Calculated properties

crystal  symmetry  case  method  remark  result  measured
GaLiSe$_{2}$  No. 160  (11-20) face, 4.1 Å film  PBE  -  ionization potential 6.27 eV  -
Zn$_{2}$HgCdS$_{4}$  No. 8  (010) face, 9.9 Å film  PBE  -  ionization potential 5.68 eV  -
ordered Ta$_{0.2}$Nb$_{0.8}$N  No. 187  neutral Nb antisite on the Ta site (Nb$_\text{Ta}$), 40-atom cell  r²SCAN  -  density of states N(E) averaged over approximately E$_{F}$ ± 0.4 eV 0.092 states/eV per atom  -
Sb$_{2}$As$_{2}$Se$_{3}$Te$_{3}$  No. 8  neutral Te-site vacancy (V$_\text{Te}$) (site 2 of 3), 30-atom cell  LDA  -  calculated largest gap near E$_{F}$ 0.277 eV; calculated energy gap between occupied and unoccupied states 0.277 eV  -
Co  No. 225  -  PW91  -  density of states N(E) averaged over approximately E$_{F}$ ± 0.2 eV 1.128 states/eV per atom; average v$_{F}$ 3.788 10⁵ m/s; spin polarization P close to the Fermi level -73.33 %; largest atomic spin magnetic moment 1.656 μ_B  Co (cubic close-packed (fcc), nanocrystalline, Fm-3m): ordered moment 1.8 μB (film, 21.6 nm, for Co, 300 K, SQUID magnetometry)
MoNbSe$_{4}$  No. 164  neutral Se-site vacancy (V$_\text{Se}$) (site 3 of 4), 36-atom cell  GFN1-xTB (tight binding)  -  density of states N(E) averaged over approximately E$_{F}$ ± 0.4 eV 0.566 states/eV per atom  -
FeNiB2  P21/m  (010) surface, 6.0 Å film  rev-vdW-DF2  doubtful: it includes the strain energy of another functional's geometry  surface energy 3.26 J/m^2  -
Sn  -  (100) film, about 12 Å thick, with Sb for the outermost Sn  PBE+SOC  doubtful: the k-mesh, or the interpolation on it, may be too coarse  density of states N(E) averaged over approximately E$_{F}$ ± 0.2 eV 0.514 states/eV per atom  -
Pt$_{3}$Pd  No. 221  -  PBEsol  -  highest zone-center phonon frequency of the computed cell 208.6 cm⁻¹  -
Ti$_{2}$ZrPb$_{3}$O$_{9}$  No. 99  neutral O-site vacancy (V$_\text{O}$) (site 1 of 6), 30-atom cell  r2SCAN0  -  calculated energy gap between occupied and unoccupied states 2.531 eV  -
ordered Hf$_{0.75}$Zr$_{0.25}$O$_{2}$  No. 38  -  PBEsol  -  length of lattice vector a 3.572 Å; b-axis lattice constant 7.142 Å; lattice constant c 10.34 Å  -
In$_{2}$Te$_{3}$  No. 166  2D sheet, 1 layer  PBE+D3(BJ)  -  cleavage energy 0.56 J/m^2  -
R-Nb$_{2}$O$_{5}$  -  (100) face, 19.3 Å film  PBEsol  -  calculated direct band gap 1.893 eV  bulk Nb2O5 (orthorhombic T-phase, Pbam): band gap 3.42 eV (powder, UV-vis spectroscopy)
Na6MgO4  P63mc  N substituting for O (6-fold site), 1 in 16  r²SCAN  -  total magnetic moment per cell 1 μ_B; largest atomic spin magnetic moment 0.658 μ_B  -
1T-SnSe$_{2}$  -  2D sheet, 3 layers  HSE06@PBE  -  electron affinity 5.11 eV  SnSe2 (P-3m1): electron affinity 5.18 eV (n-type)
ordered Sn$_{0.5}$Si$_{0.5}$O$_{2}$  No. 65  -  HSE06@PBE  -  calculated direct band gap 4.039 eV  -